Computed values

Task: estimate the DFT (PBEsol) result for AlAs5Ga4 (I-4, #82) (-1.6% biaxial strain in the (001) plane).
Answer: unit-cell parameter a 8.852 Å, c-axis lattice parameter 5.775 Å, density ρ 4.994 g/cm3, average nearest-neighbor distance ⟨dNN⟩ 2.448 Å, smallest first-neighbour distance of gallium 2.450 Å and longest Ga–X distance (X = first-shell neighbor) 2.452 Å

Task: estimate the DFT (PBE) result for Ba2NaReO6 (Fm-3m).
Answer: density ρ 6.526 g/cm3, average nearest-neighbor distance ⟨dNN⟩ 2.155 Å, unit-cell parameter a 8.388 Å and average distance from the Re site to its 6 nearest neighbors 1.902 Å
Experimentally, Ba2NaReO6 (Fm-3m) has a = 8.278 Å (ordered perovskite).

Q: What does DFT (PBEsol) give for TaNb3P4 (P1) (Cm order)?
A: The average volume per atom is 15.5 Å^3/atom.

Q: What does PET-OMAD-S (machine-learned potential) give for a sheet of MoW2Se6?
A: The average two-dimensional elastic modulus E2D is 110.6 N/m.

Q: What does r2SCAN+D3(BJ) give for HfS4Zr (P3m1, #156)?
A: The effective mass of electrons is 0.72 m₀.

Task: estimate the DFT-LDA result for BiLi2NbO6 (R3, #146) (+1.5% uniaxial strain along [0001]) (remark: doubtful).
Answer: mh* (harmonic average over directions) 2.212 m₀

Q: What does PBE+D3 give for lithium metaphosphate (R3m, #160) (remark: without LO-TO splitting)?
A: The highest phonon wavenumber at q = 0 (without LO–TO splitting) is 1217 cm^-1.

Task: estimate the r2SCAN meta-GGA result for Al3Ga2In3P8 (Cm, #8) (-1.5% biaxial strain in the (001) plane).
Answer: longest Al–X distance (X = first-shell neighbor) 2.418 Å and strain along the (001) plane normal 0.925 %

Q: What does r2SCAN+D3(BJ) give for CdIn2O6Sn (P-6m2, #187)?
A: The calculated band gap is 0.00 eV.

Task: estimate the PBEsol0 result for ferroelectric lithium tantalate (+1.2% biaxial strain in the (0001) plane).
Answer: calculated smallest direct gap 6.032 eV
Measurements on unstrained LiTaO3 (R3c) find a smallest direct gap of 4.9 eV (298 K).

Q: What does rigid-ion Morse (force field) give for Ba2O6TiZr (P4mm, #99) (+2% uniaxial strain along [100]) (remark: doubtful)?
A: The average volume per atom is 13.9 Å^3/atom.

Q: What does r2SCAN meta-GGA give for HfN2Ti (P-3m1, #164) (on the lattice of HfMoN2)?
A: The density of electronic states g(E) within roughly 0.2 eV on either side of the Fermi level is 0.522 states/eV per atom and the average Fermi velocity is 4.148 10⁵ m/s.

Task: estimate the DFT (PBEsol) result for O7ScSi2Y (C2/c, #15) (C2 order with 33% unlike pairs) (remark: doubtful: it includes the strain energy of another functional's geometry).
Answer: energy difference ΔE with respect to the C2 arrangement having 100% dissimilar-atom pairs 19.50 meV per atom

Task: estimate the mBJ result for rosiaite-type lead metaantimonate (+0.5% biaxial strain in the (11-20) plane).
Answer: calculated smallest direct gap 3.575 eV

Q: What does RPBE+D3 give for MgZn5O6 (Cm) (remark: doubtful: it includes the strain energy of another functional's geometry)?
A: The formation energy per atom is -1.58 eV atom⁻¹.

Task: estimate the DFT (PBE) result for Co5Ge2Si3 (P4/mmm, #123).
Answer: density of electronic states g(E) within roughly 0.2 eV on either side of the Fermi level 0.614 states/eV per atom, near-EF spin polarization -24.89 % and largest atomic spin magnetic moment 0.588 μ_B

Q: What does HSE06+D3(BJ) give for MgO6Si2Zn (C2/c, #15)?
A: The calculated band gap is 5.98 eV.

Q: What does DFT (PBE) give for Al4As2PSb (Aem2, #39) (remark: doubtful: it includes the strain energy of another functional's geometry)?
A: The formation energy per atom is -0.43 eV atom⁻¹.

Q: What does rVV10 give for a sheet of Bi2Ga2As3Br3 (remark: doubtful)?
A: The electron affinity (EA) is 5.02 eV.

Q: What does HSE06@PBE give for CaO2 (I4/mmm) (on the lattice of SrO2)?
A: The calculated smallest direct gap is 4.938 eV.

Task: estimate the DFT-LDA result for CoCuSbP (P3m1) (+2% biaxial strain in the (11-20) plane).
Answer: density of electronic states g(E) within roughly 0.2 eV on either side of the Fermi level 0.521 states/eV per atom, average Fermi velocity 5.147 10⁵ m/s, strain energy 5.979 meV per atom and ⟨σ∥⟩ (tension positive) 3.162 GPa

Q: What does DFT-LDA give for AgMn3Ni2P3 (Amm2, #38) (+1.6% biaxial strain in the (001) plane, other dimensions held)?
A: The density of electronic states g(E) within roughly 0.2 eV on either side of the Fermi level is 0.697 states/eV per atom, the near-EF spin polarization is -31.65 % and the largest atomic spin magnetic moment is 2.304 μ_B.

Q: What does DFT (PBEsol) give for rock-salt TaC (Fm-3m)?
A: The average volume per atom is 11.0 Å^3/atom.
Experimentally, it has a volume of 11.04 Å³/atom (diffraction).

Task: estimate the DFT (PBEsol) result for AsNb2P (Pc, #7) (+3% biaxial strain in the (001) plane).
Answer: longest As–X distance (X = first-shell neighbor) 2.686 Å and strain along the (001) plane normal -2.662 %

Task: estimate the r2SCAN meta-GGA result for MnO7Sb2Zn (C2, #5) (+0.8% uniaxial strain along [010]).
Answer: net magnetization 0.45 μ_B/atom

Task: estimate the r2SCAN meta-GGA result for tetragonal tungsten disilicide (I4/mmm, #139) (remark: without LO-TO splitting).
Answer: highest phonon wavenumber at q = 0 (without LO–TO splitting) 456 cm^-1
As measured, WSi2 (I4/mmm) has a highest zone-centre phonon of 450 cm⁻¹ (film, Raman scattering).

Task: estimate the rev-vdW-DF2 result for PbSi3C3Sn (P3m1) (-0.8% biaxial strain in the (0001) plane).
Answer: strain energy 2.495 meV per atom and ⟨σ∥⟩ (tension positive) -3.227 GPa

Q: What does PET-OMat-S (machine-learned potential) give for Ca2CdGe (Fmmm, #69) (+2% uniaxial strain along [001])?
A: The strain energy is 1.120 meV per atom and the tension-positive uniaxial stress is 0.601 GPa.

Task: estimate the DFT-LDA result for CoWP (Pnma) (at 6 GPa).
Answer: average volume per atom 11.5 Å^3/atom

Task: estimate the DFT (PBE) result for Co2Fe2YZr (Imm2, #44).
Answer: density of electronic states g(E) within roughly 0.2 eV on either side of the Fermi level 0.892 states/eV per atom, near-EF spin polarization -45.28 % and largest atomic spin magnetic moment 2.052 μ_B

Q: What does DFT-LDA give for Ag2Cu3PdSn2 (Pm, #6)?
A: The density ρ is 10.34 g/cm3, the average nearest-neighbor distance ⟨dNN⟩ is 2.684 Å, the unit-cell parameter a is 4.842 Å, the cell length b is 4.409 Å, the c-axis lattice parameter is 5.643 Å and the β (conventional cell) is 91.24 °.

Q: What does PET-OMat-S (machine-learned potential) give for GaIn7 (Cmmm, #65)?
A: The average volume per atom is 26.3 Å^3/atom.